DFT results

| compound | symmetry | case | experimental value | functional | remark | mean atomic volume [Å³/atom] |
|---|---|---|---|---|---|---|
| tetragonal intermetallic FeNiHgPb | P4mm, tetragonal | - | - | PBEsol | - | 17 |
| hexagonal strontium copper antimonide SrCuSb | P6_3/mmc, hexagonal | - | - | revPBE | - | 27 |
| rock-salt SnS | Fm-3m | - | volume = 24.39 Å³/atom (diffraction) | PET-OMat-S (machine-learned potential) | - | 25 |
| InGaAlN3 | P3m1 | - | - | PBE | - | 13 |
| trigonal titanium lutetium oxide TiLuO3 | P3m1, trigonal | at 5 gigapascals | - | PET-OMat-S (machine-learned potential) | - | 11 |
| B2 CoFe | Pm-3m, cubic | ε_[001] = +2.4%, uniaxial | unstrained CoFe (Pm-3m): volume = 11.66 Å³/atom (diffraction) | MEAM (force field) | - | 12 |
| Ge7C | P-43m | -1.5% biaxial strain in the (001) plane | - | SevenNet-l3i5 (machine-learned potential) | - | 21 |
| Ca2Sb2Te5 | P-3m1 | - | - | PBE+D3(BJ) | - | 31 |
| trigonal Si2CGe | P3m1, trigonal | +0.5% biaxial strain parallel to (0001) | - | PET-OMat-S (machine-learned potential) | - | 15 |
| fcc platinum | - | - | volume = 15.09 Å³/atom (diffraction) | r²SCAN | - | 15 |
| hexagonal intermetallic ThAu2 | P6/mmm, hexagonal | at 4.5 gigapascals | ThAu2 (P6/mmm) at ambient pressure: volume = 22.25 Å³/atom (diffraction) | r²SCAN | - | 22 |
| rhombohedral ZnSiPAs | R3m, rhombohedral | -1% biaxial strain parallel to (0001) | - | vdW-DF-cx | - | 20 |
| orthorhombic terbium manganese antimonide Tb2MnSb2 | Cmcm, orthorhombic | - | - | PBE | - | 25 |
| tetragonal strontium aluminum lead oxide SrAl2PbO6 | P4/mmm, tetragonal | at 2 gigapascals | - | LDA | - | 10 |
| In2PSb | P3m1 | - | - | r2SCAN+D4 | - | 30 |
| triclinic YW6P4Cl4 | P-1, triclinic | ε_[010] = -1.6%, uniaxial | - | PET-MAD-S 1.6 (machine-learned potential) | - | 19 |
| tetragonal yttrium gold phosphide YAu2P2 | I4/mmm, tetragonal | - | - | SevenNet-l3i5 (machine-learned potential) | - | 19 |
| trigonal intermetallic MnFe5 | P-3m1, trigonal | +1.5% biaxial strain parallel to (0001) | - | MACE-MPA-0 (machine-learned potential) | - | 12 |
| orthorhombic CdZn3S2Te2 | Cmm2, orthorhombic | - | - | Stillinger-Weber (force field) | - | 25 |
| anatase-type SnO2 | I41/amd | -3% biaxial strain in the (100) plane | unstrained SnO2 (P42/mnm): volume = 11.91 Å³/atom (diffraction) | rigid-ion Morse (force field) | - | 13 |
| rhombohedral magnesium aluminum oxide | R3m, rhombohedral | -1% biaxial strain parallel to (0001) | unstrained MgAl2O4 (Fd-3m): volume = 9.87 Å³/atom (diffraction) | PET-MAD-S 1.6 (machine-learned potential) | - | 9 |
| tetragonal copper cadmium sulfide CuCdS2 | P-4m2, tetragonal | at 2 gigapascals | - | PBE | - | 21 |
| monoclinic cobalt platinum nickel silicide CoPtNi2Si4 | Pm, monoclinic | ε_[001] = -2%, uniaxial | - | GFN1-xTB (tight binding) | doubtful: it relaxed to a cell whose proportions differ from the given one's by over 8% | 14 |
| monoclinic magnesium cobalt oxide Mg3Co5O8 | Pm, monoclinic | - | - | SevenNet-0 (machine-learned potential) | not the ground state | 12 |